Q: What does HSE06+D3 give for B2S2O9 (C2, no. 5) (+1.5% biaxial strain in the (001) plane)?
A: The average volume per atom is 11.0 Å³ per atom.

Q: What does PET-MAD-S 1.6 (machine-learned potential) give for Ba2Ca2Cu4BiSb3 (Cm, no. 8)?
A: The average volume per atom is 26.5 Å³ per atom.

Q: What does PET-OMat-S (machine-learned potential) give for TaReGe (P-62m, no. 189)?
A: The lowest Γ-point phonon frequency excluding acoustic modes (imaginary reported as negative) is 47.55 cm-1.

Task: estimate the SevenNet-l3i5 (machine-learned potential) result for Nb2CoMo6 (C2/m, no. 12).
Answer: bulk modulus K 239 GPa

Q: What does r2SCAN give for ordered Ga0.75In0.25As (P3m1, no. 156)?
A: The enthalpy of formation is -0.41 eV per atom.

Q: What does PBEsol give for Au4GeSb3 (Pm-3m, no. 221)?
A: The lowest Γ-point phonon frequency excluding acoustic modes (imaginary reported as negative) is 34.53 cm-1.

Q: What does LDA give for SbNbO4 (C2/c, no. 15)?
A: The calculated band gap is 2.05 eV.
As measured, SbNbO4 (Pna21) has a band gap of 3.1 eV (powder, diffuse reflectance).

Q: What does MS-B86bl give for HfTaTi2O8 (C2/m) (+4.5% biaxial strain in the (001) plane)?
A: The calculated band gap is 0.00 eV.